{"compound": "CoTi(100)", "space_group": "Pnma", "system": "d_slab = 13.0 Å", "method": "HISS", "work function [eV]": 3.46}
{"compound": "Al₂WNb₃C₂", "space_group": "P3m1", "system": "neutral point defect Wᵢ, 32-atom cell, chemical potentials of the pure elements", "method": "HSE06", "remark": "doubtful: it includes the strain energy of another functional's geometry", "formation energy [eV]": 3.45}
{"compound": "full-Heusler TiMn2Ge", "space_group": "Fm-3m", "system": "(110) surface, 6.1 Å film", "method": "SevenNet-l3i5 (machine-learned potential)", "surface energy [J/m2]": 1.68}
{"compound": "L12 Cu₃Au", "system": "point defect Ni_Cu, substitution level 1/24", "method": "HSE06", "density of states within about 0.4 eV of the Fermi level [states/eV per atom]": 0.224}
{"compound": "Ca2CdSb2", "space_group": "Pnma", "system": "(010) surface, 4.6 Å film", "method": "HISS+SOC", "electron affinity [eV]": 3.11}
{"compound": "Au₅Ta(101̄0)", "space_group": "P6̄2m", "system": "d_slab = 8.5 Å", "method": "optB88-vdW", "density of states within about 0.2 eV of the Fermi level [states/eV per atom]": 0.722}
{"compound": "NbAlO₄(110)", "space_group": "C2/c", "system": "d_slab = 8.6 Å", "method": "r2SCAN", "computed band gap [eV]": 2.65}
{"compound": "ScPS₄", "space_group": "P1̄", "method": "HSE06+D3", "lattice constant a [Å]": 6.204, "lattice constant b [Å]": 6.468, "lattice constant c [Å]": 6.821, "density [g/cm³]": 2.512, "mean distance to the nearest neighbour [Å]": 2.110, "mean distance from P to its 4 nearest neighbours [Å]": 2.031}
{"compound": "BiPdAs", "space_group": "P2₁3", "method": "PET-MAD-S 1.6 (machine-learned potential)", "longitudinal speed of sound in a polycrystal [km/s]": 3.657, "transverse speed of sound in a polycrystal [km/s]": 1.786, "elastic Debye temperature [K]": 213.1}
{"compound": "SnSi₃CGe₃", "space_group": "Pm", "system": "point defect Bi_Ge (site 3 of 6), substitution level 1/12", "method": "r2SCAN+SOC", "density of states within about 0.4 eV of the Fermi level [states/eV per atom]": 0.094}
{"compound": "AlCuSe₂", "space_group": "C2", "observed": "AlCuSe2 (I-42d): volume = 21.54 Å³/atom (diffraction)", "method": "PET-MAD-S 1.6+D3(BJ) (machine-learned potential)", "volume [Å³/atom]": 21.2}
{"compound": "Ga₂S₂Te", "space_group": "I4₁md", "method": "AM05", "computed widest gap near the Fermi level [eV]": 2.077, "computed gap between filled and empty levels [eV]": 2.077}
{"compound": "Hf2Nb2S7Te", "space_group": "Cm", "method": "r2SCAN+D3(BJ)-ATM+SOC", "density of states within about 0.4 eV of the Fermi level [states/eV per atom]": 0.451}
{"compound": "GaIn₂As₂Sb", "space_group": "P3̄m1", "system": "point defect Ge_Ga, substitution level 1/4", "method": "MS-B86bl", "remark": "doubtful: it includes the strain energy of another functional's geometry", "substitution energy [eV]": 0.24}
{"compound": "Pb₂MgSSe₂(010)", "space_group": "Imm2", "system": "d_slab = 11.8 Å", "method": "PBEsol", "ionization energy [eV]": 4.17}
{"compound": "RuCs₄O₄", "space_group": "I4/m", "method": "PBEsol", "remark": "not the ground state", "elastic constant C44 [GPa]": 4.79, "largest spin moment on one atom [μB]": 1.048, "Poisson's ratio (Hill average)": 0.329, "longitudinal speed of sound in a polycrystal [km/s]": 2.572, "transverse speed of sound in a polycrystal [km/s]": 1.300, "elastic Debye temperature [K]": 150.9}
{"compound": "AgPt₆Zr", "space_group": "P4/mmm", "system": "neutral point defect V_Pt (next to 4 Ag and 8 Pt), 32-atom cell, chemical potentials of the pure elements", "method": "PBEsol", "formation energy [eV]": 1.66}
{"compound": "Ru₂WV₃(010)", "space_group": "Cmmm", "system": "d_slab = 12.7 Å", "method": "r2SCAN", "density of states within about 0.2 eV of the Fermi level [states/eV per atom]": 0.734}
{"compound": "CoIrTa(101̄0)", "space_group": "P6₃/mmc", "system": "d_slab = 14.6 Å", "method": "HSE06", "work function [eV]": 3.80}
{"compound": "TiRb₂Br₄I₂(010)", "space_group": "C2/m", "system": "d_slab = 15.0 Å", "method": "AM05", "remark": "doubtful: it includes the strain energy of another functional's geometry", "surface energy [J/m2]": 0.08}
{"compound": "AlGa₄BAs₄Sb₂", "space_group": "Cm", "method": "HSE06", "computed band gap [eV]": 1.12}
{"compound": "Ni₃TiCa₂As₄", "space_group": "C222", "system": "point defect Pb_As (site 3 of 3), substitution level 1/12", "method": "LDA", "remark": "doubtful: the average over energy may be far from the value at the Fermi level itself, and can even change the other way", "density of states within about 0.4 eV of the Fermi level [states/eV per atom]": 0.500}
{"compound": "AgCa₅(100)", "space_group": "C2/m", "system": "d_slab = 12.1 Å", "method": "r2SCAN+rVV10", "remark": "doubtful: it includes the strain energy of another functional's geometry", "surface energy [J/m2]": 0.59}
{"compound": "SrCaHf2Sb4", "space_group": "P2/m", "method": "r2SCAN", "density [g/cm³]": 6.936, "mean distance to the nearest neighbour [Å]": 3.002, "mean distance from Ca to its 6 nearest neighbours [Å]": 3.216, "mean distance from Sr to its 6 nearest neighbours [Å]": 3.248}
{"compound": "TaDyO₄(010)", "space_group": "P2/c", "system": "d_slab = 10.9 Å", "method": "MACE-MPA-0+D3(BJ) (machine-learned potential)", "remark": "not the ground state", "surface energy [J/m2]": 0.99}
{"compound": "Pd₅Ir₄", "space_group": "I4/mmm", "method": "PBEsol", "density of states within about 0.4 eV of the Fermi level [states/eV per atom]": 1.382}
{"compound": "Pb2CdSe2Te", "space_group": "P-3m1", "system": "(10-10) surface, 11.1 Å film", "method": "PBEsol", "surface energy [J/m2]": 0.40}
{"compound": "chalcopyrite SnZnAs₂", "system": "point defect Ta_Sn, substitution level 1/8", "method": "PBEsol", "net spin moment of the cell [μB]": 0.926, "largest spin moment on one atom [μB]": 0.438}
{"compound": "α-quartz SiO₂", "system": "point defect Mg_Si, substitution level 1/9", "method": "PBEsol", "net spin moment of the cell [μB]": 2, "largest spin moment on one atom [μB]": 0.357}
{"compound": "CdHg2SeO6", "space_group": "P-1", "system": "Cl substituting for O (site 1 of 6), 1 in 24", "method": "r2SCAN", "substitution energy [eV]": 1.68}
{"compound": "TiNb₂Hf₂C₅", "space_group": "R3m", "system": "neutral point defect V_Nb (site 1 of 2), simulation box of 40 atoms", "method": "PBEsol", "density of states within about 0.4 eV of the Fermi level [states/eV per atom]": 0.299}
{"compound": "Ag3ClF5", "space_group": "Imm2", "method": "rev-vdW-DF2", "volume [Å³/atom]": 16.4}